With PET-OMAD-S (machine-learned potential), we obtain for B2 RhAl [Pm-3m] an atomic volume of 13 Å^3/atom.
Calculations on spinel CdAl2S4 with DFT-LDA yield an atomic volume of 19 Å^3/atom. Experiment gives CdAl2S4 (I-4) a volume of 22.82 Å³/atom (diffraction).
Calculations on ordered In0.75Ga0.25N [P-43m] with PET-MAD-S 1.6 (machine-learned potential) yield an atomic volume of 14 Å^3/atom.
Calculations on rutile VO2 [P42/mnm] with DFT (PBEsol) yield an atomic volume of 10 Å^3/atom. In the lab, it shows a volume of 9.77 Å³/atom (diffraction).
Calculations on graphite (C) [P63/mmc] with DFT-LDA yield an atomic volume of 9 Å^3/atom. Measurements on C (P63/mmc) find a volume of 8.82 Å³/atom (diffraction).
With r2SCAN+rVV10, we obtain for GeIn2Te4 [R3m] an atomic volume of 30 Å^3/atom.
Calculations on ScGaO3 [Cm] with r2SCAN meta-GGA yield an atomic volume of 11 Å^3/atom.
With DFT (PBE), we obtain for Cs2PbSnI5Cl [Pmmm] an atomic volume of 49 Å^3/atom.
With DFT (PBE), we obtain for AlIn3P2As2 [Pm] an atomic volume of 26 Å^3/atom.
Calculations on SnO2 [P42/nmc] with MACE-MPA-0+D3(BJ) (machine-learned potential) yield an atomic volume of 11 Å^3/atom. Experimentally, SnO2 (P42/mnm) has a volume of 11.92 Å³/atom (diffraction).
Calculations on Fe2ZrSi2 [I4/mmm] with PET-OMat-S (machine-learned potential) yield an atomic volume of 14 Å^3/atom.
With DFT-LDA, we obtain for LuFe2B2C [Fmmm] an atomic volume of 10 Å^3/atom.
With CHGNet 0.3.0 (machine-learned potential), we obtain for InGaAsSb [R3m] (remark: doubtful: it relaxed to a cell whose proportions differ from the given one's by over 8%) an atomic volume of 29 Å^3/atom.
Calculations on ordered Zr0.5Ti0.5N [R-3m] with PET-OMAD-S (machine-learned potential) yield an atomic volume of 11 Å^3/atom.
Calculations on ZrTiN2I2 [Pmm2] with MACE-MPA-0+D3(BJ) (machine-learned potential) yield an atomic volume of 23 Å^3/atom.
With SevenNet-0 (machine-learned potential), we obtain for HfPdSi [Pnma] an atomic volume of 16 Å^3/atom. As measured, it has a volume of 16.05 Å³/atom (diffraction).